First-principles data

Q: What does r2SCAN give for Ru4SiGe in Pmc2_1 (1/1 superlattice)?
A: The mean atomic volume is 13.4 Å3/atom.

Q: What does r2SCAN give for Co2TeSeS2 in Pm (1/1 superlattice) (remark: doubtful: the cells may be in different spin or electronic states, so their differences needn't come from the stated change)?
A: The mean atomic volume is 16.7 Å3/atom.

Q: What does SG4 give for MgAsP in I2_12_12_1 (1/1 superlattice)?
A: The mean atomic volume is 21.9 Å3/atom.

Task: estimate the HSE06 result for SrAgBi in P6_3mc.
Answer: mean atomic volume 30.4 Å3/atom
In the lab, SrAgBi (P63/mmc) shows a volume of 29.10 Å³/atom (diffraction).

Q: What does MACE-MPA-0 (machine-learned potential) give for Nd2O3 in P-3m1?
A: The mean atomic volume is 15.6 Å3/atom.
Experiment gives Nd2O3 (P321) a volume of 15.35 Å³/atom (diffraction).

Task: estimate the SG4 result for BaSrCaSnO in Pmmm (1/1 superlattice).
Answer: mean atomic volume 26.9 Å3/atom

Q: What does r2SCAN give for Y2RuZnB in P4/mmm?
A: The mean atomic volume is 20.1 Å3/atom.

Q: What does SevenNet-0+D3(BJ) (machine-learned potential) give for CaMgSn2O6 in C2/m (2/2 superlattice)?
A: The mean atomic volume is 11.7 Å3/atom.

Q: What does PET-MAD-S 1.6 (machine-learned potential) give for PtAg5 in P4/mmm?
A: The mean atomic volume is 17.0 Å3/atom.

Task: estimate the PET-OMAD-S (machine-learned potential) result for TaZrInGa in P4mm.
Answer: mean atomic volume 18.4 Å3/atom

Q: What does PBEsol give for LaAlTeSe in P1 (2 + 2 superlattice)?
A: The mean atomic volume is 26.0 Å3/atom.

Q: What does rev-vdW-DF2 give for tantalum disulfide in R-3m?
A: The mean atomic volume is 19.4 Å3/atom.
As measured, TaS2 (Fmm2) has a volume of 35.06 Å³/atom (diffraction).

Task: estimate the PBEsol result for FePtCo2Mn4Pd4 in P1 (2/2 superlattice) (remark: not the ground state).
Answer: mean atomic volume 13.5 Å3/atom

Q: What does MACE-MPA-0 (machine-learned potential) give for inverse Heusler Mn2CoSi?
A: The mean atomic volume is 10.8 Å3/atom.

Task: estimate the LDA result for Hf2TiN in Cmmm.
Answer: mean atomic volume 15.6 Å3/atom

Task: estimate the PBEsol0 result for magnesium oxide in Fm-3m.
Answer: mean atomic volume 9.1 Å3/atom
In experiments on it, the volume is 9.33 Å³/atom (298 K, diffraction).